With r²SCAN+U, Reuss's bound at 300 K, we obtain for LiMoO2 (R-3m, No. 166) a K_R (300 K, r2SCAN+U) of 91.0 GPa. Calculations on Y4Cr2TaSbO14 (C2/m) with r²SCAN+U, Reuss's bound at 300 K yield a K_R (300 K, r2SCAN+U) of 185.2 GPa. Calculations on pyroxmangite (MnSiO3) (P-1, No. 2) with r²SCAN+U, Reuss's bound at 300 K yield a K_R (300 K, r2SCAN+U) of 90.9 GPa. When MnSiO3 (clinopyroxene P21/c) is measured, the bulk modulus is 102 GPa. Calculations on LaTiRuO6 (P6322, No. 182) with r²SCAN+U, Reuss's bound at 300 K yield a K_R (300 K, r2SCAN+U) of 144.5 GPa. With r²SCAN+U, Reuss's bound at 300 K, we obtain for orthorhombic CaMnO3 a K_R (300 K, r2SCAN+U) of 184.2 GPa. Measurements on it find a bulk modulus of 195 GPa (orthorhombic perovskite, 300 K, synchrotron powder XRD in diamond anvil cell). With r²SCAN+U, Reuss's bound at 300 K, we obtain for Mg3VO4 (P2/c, No. 13) a K_R (300 K, r2SCAN+U) of 162.6 GPa.